With LAK, we obtain for a freestanding sheet of PtSeS (remark: doubtful: the cell and its end members may not have kept one structure) an energy of mixing from PtS2 and PtSe2 as such sheets of 4.572 meV/atom. With BLYP, we obtain for In substituting for Mg in Mg2Pb (space group Fm-3m) (1 in 16) a density of states within about 0.4 eV of the Fermi level of 0.172 states/eV per atom. With optB86b-vdW, we obtain for TaNb₂Cr₃N₆ (space group P31m) a density of states within about 0.4 eV of the Fermi level of 0.591 states/eV per atom, a spin polarisation near the Fermi level of 1.41 % and a largest spin moment on one atom of 1.734 μB. With GGA-PBEsol, we obtain for the (110) surface of YInN2 (space group P4/mmm) (11.9 Å film) a work function of 3.72 eV. With GGA-PBEsol, we obtain for PtPdSe₄ (010) (space group P2₁/c) (thickness t = 8.9 Å) a computed smallest direct gap of 0.472 eV. Calculations on Bi4P4TeS5 (space group P2/m) with r²SCAN (remark: doubtful: it includes the strain energy of another functional's geometry) yield an energy of formation of 0.17 eV per atom. Calculations on the Bi_Se defect in Cd₂HgSeTe₂ (space group P3m1) (1 of 4 replaced) with GGA-PBEsol yield a lattice constant a of 4.547 Å, a lattice constant c of 11.04 Å, a mean distance from the doped site to its 4 nearest neighbours of 2.826 Å and a change in volume per atom of 1.966 %. With PBE+D3(BJ), we obtain for Ge₂AsP (space group Cm) a mean spacing of the layers of 6.215 Å. Calculations on ZrTa₇C₈ (space group I4/mmm) with GGA-PBEsol yield a density of states within about 0.4 eV of the Fermi level of 0.307 states/eV per atom. With HSE06@PBE, we obtain for cubic InP (110) (space group F4̄3m) (thickness t = 4.2 Å) a computed smallest direct gap of 2.526 eV. Experimentally, bulk InP (zincblende, F-43m) has a band gap of 1.34 eV (300 K, direct). Calculations on a freestanding sheet of Mg₂Sb₂Se₃S₃ with PBE0@PBE (remark: doubtful) yield an electron affinity of 4.29 eV. With r²SCAN+rVV10, we obtain for a freestanding sheet of WS₂ (space group P6₃/mmc) (number of layers: 1) an electron affinity of 3.84 eV. When WS2 (R3m) is measured, the electron affinity is 3.62 eV (film, 1 layer, inverse photoemission with UPS). With GGA-PBE, we obtain for GaAl2As3 (space group P3m1) a lattice constant a of 4.046 Å and a lattice constant c of 19.99 Å. Calculations on CoNiSi₄ (112̄0) (space group R3̄m) (thickness t = 7.5 Å) with LDA yield a work function of 5.15 eV. Calculations on SrPbMgMoO₆ (space group I4̄) with GGA-PBE yield a volume of 13.0 Å³ per atom. Calculations on As substituting for S in InS (space group Pnnm) (12.5% As) with HSE yield a computed widest gap near the Fermi level of 1.093 eV and a computed gap between filled and empty levels of 0.000 eV. Experimentally, undoped InS (orthorhombic, Pnnm) has a band gap of 2.11 eV (single crystal, 10 K, optical absorption). With HSE03, we obtain for In₂GaAs₃ (100) (space group I4̄m2) (thickness t = 4.2 Å) an electron affinity of 3.66 eV. Calculations on TiNiSi (110) (space group F4̄3m) (thickness t = 9.8 Å) with GGA-PBEsol yield an ionization potential of 4.18 eV. With GGA-PBEsol, we obtain for a (001) thin film of CsI (about 8 Å thick, with thallium in place of the outermost cesium) a mean distance to the nearest neighbour of 3.132 Å, a height between the outermost atoms of 3.137 Å and a distance from a replaced site to the nearest atom of the rest of the film of 3.132 Å. With GGA-PBEsol, we obtain for W₄Mo (0001) (space group R3̄m) (thickness t = 4.6 Å) a surface energy of 3.85 J/m². With GGA-PBEsol, we obtain for the Ga_Si defect in C54 TiSi₂ (with 25% gallium) a lattice constant a of 4.826 Å, a lattice constant b of 8.272 Å, a lattice constant c of 8.621 Å, a mean distance from the doped site to its 10 nearest neighbours of 2.689 Å and a change in volume per atom of 3.983 %. With GGA-PBE, we obtain for the Sr_Cs defect in CsMnI₃ (space group P6₃/mmc) (1 of 6 replaced) a mean distance from the doped site to its 12 nearest neighbours of 4.083 Å and a change in volume per atom of 0.213 %. With LDA (VWN), we obtain for the Fe_Pt defect (site 1 of 5) in Pt₅S₇Se₃ (space group P3m1) (with 20% iron) a density of states within about 0.4 eV of the Fermi level of 0.362 states/eV per atom, a spin polarisation near the Fermi level of -40.43 %, a net spin moment of the cell of 1.408 μB and a largest spin moment on one atom of 1.363 μB. Calculations on CrFeAs (space group P4/nmm) with MACE-MPA-0 (machine-learned potential) yield a lowest optical phonon at the zone centre (negative if imaginary) of 110.2 cm⁻¹.